Calculated properties

At the CAM-B3LYP level, LiBi4Sb3O14 in C2/c shows a calculated band-gap energy of 6.52 eV.
According to HSE, Pt8Ag in I4/mmm has a density of electronic states g(E) within roughly 0.2 eV on either side of the Fermi level of 0.883 states/eV per atom.
According to r²SCAN, BaHSI in P63mc has a unit cell dimension a of 5.260 angstrom, a unit cell dimension c of 11.37 angstrom, a density of 3.623 g cm⁻³ and a mean NN distance of 2.303 angstrom.
According to SCAN+rVV10, Li2InBS4 in Ama2 (remark: doubtful: it includes the strain energy of another functional's geometry) has a total energy with respect to the I-4-ordered phase of 45.65 meV/atom.
At the GGA-PBEsol level, In9SnBi2 in P4/mmm shows an E_form of 0.01 eV atom⁻¹.
According to GGA-PBEsol, B11 TiAu in P4/nmm has a density of electronic states g(E) within roughly 0.2 eV on either side of the Fermi level of 0.512 states/eV per atom and an average Fermi velocity of 4.016 10⁵ m/s.
According to GGA-PBEsol, YSc3O6 in R-3 has a threshold energy for strong absorption (10 per micrometer) of 4.444 eV, a 589 nm reflectivity of 14.23 %, a n at 589 nm of 2.212, an absorption index k at 589 nm of 0.000 and a n at 193 nm of 2.282.
At the r²SCAN level, Au3Cu in Pm-3m (-2% biaxial strain in the (111) plane) shows a volume of 15.9 Å³/atom. In the lab, unstrained Au3Cu (Pm-3m) shows a volume of 15.76 Å³/atom (diffraction).
According to GGA-PBEsol, Nb2Co3Cu in R-3m has a lowest q = 0 optical phonon frequency ν_opt (minus sign if imaginary) of -93.09 cm⁻¹.
At the r²SCAN level, Hf6CrSn2 in P-62m shows a unit cell dimension a of 7.885 angstrom, a unit cell dimension c of 3.483 angstrom, a density of 12.05 g cm⁻³, a mean NN distance of 2.821 angstrom, a shortest Cr–X distance (X in the first shell) of 2.599 angstrom and a longest Cr–neighbour distance in the first coordination sphere of 2.599 angstrom.
According to WC, MgSnO3 in Cmcm (remark: doubtful: it includes the strain energy of another functional's geometry) has an E_form of -2.03 eV atom⁻¹.
At the rev-vdW-DF2 level, Sr2Li2STeF2 in P4mm shows a median optical excitation energy of 5.950 eV and a directionally averaged hole effective mass (harmonic mean) of 0.715 m_e.
According to r²SCAN, MoSn2O6 in P42/mnm (remark: doubtful: two programs disagree under PBEsol) has an absorption index k at 589 nm of 0.038.
At the r²SCAN level, BaRhO6Cl in P312 shows a modulus of rigidity (Hill average) of 44.43 GPa, a polycrystalline Young's modulus (Hill) of 116.7 GPa, a stiffness matrix element C11 of 217.2 GPa, a stiffness matrix element C12 of 104.6 GPa, a stiffness matrix element C13 of 47.00 GPa and a stiffness matrix element C33 of 145.6 GPa.
At the GGA-PBEsol level, Hf5C4P in Immm shows a volume of 13.3 Å³/atom.
At the EAM (force field) level, MoPt3Co2 in P-6m2 (remark: without LO-TO splitting) shows a highest Γ-point phonon frequency of 265 cm⁻¹.